{"formula": "TaMo", "sg": "Pm-3m", "case": "on the lattice of WMo", "xc": "PBE", "bulk elastic modulus [GPa]": 284}
{"formula": "O3-NaTiO2", "sg": "R-3m", "xc": "PBEsol", "bulk elastic modulus [GPa]": 134}
{"formula": "NbP", "sg": "P-6m2", "observed": "NbP (I41md): bulk modulus 207 GPa (synchrotron XRD in a diamond anvil cell)", "xc": "LDA", "bulk elastic modulus [GPa]": 206}
{"formula": "C4TaTi3", "sg": "No. 221", "xc": "PBEsol", "bulk elastic modulus [GPa]": 289}
{"formula": "Cr", "sg": "No. 229", "case": "4 GPa", "observed": "Cr (bcc, Im-3m) at ambient pressure: bulk modulus 160 GPa", "xc": "PBEsol", "bulk elastic modulus [GPa]": 302}
{"formula": "Al3Rh", "sg": "No. 187", "xc": "LDA", "bulk elastic modulus [GPa]": 114}
{"formula": "PY", "sg": "No. 225", "xc": "PBEsol", "bulk elastic modulus [GPa]": 92}
{"formula": "MgO", "sg": "Fm-3m", "case": "-1% biaxial strain in the (001) plane", "observed": "unstrained MgO (periclase, Fm-3m): bulk modulus 162.8 GPa (298 K, adiabatic, Voigt-Reuss-Hill average)", "xc": "PBEsol", "bulk elastic modulus [GPa]": 166}
{"formula": "FPSrZn", "sg": "No. 129", "xc": "PBEsol", "bulk elastic modulus [GPa]": 66}
{"formula": "Co2IrTa", "sg": "No. 123", "xc": "PBEsol", "bulk elastic modulus [GPa]": 299}
{"formula": "GaAlN2", "sg": "R3m", "xc": "PBEsol", "bulk elastic modulus [GPa]": 195}
{"formula": "BeWO4", "sg": "F-43m", "xc": "r2SCAN", "bulk elastic modulus [GPa]": 88}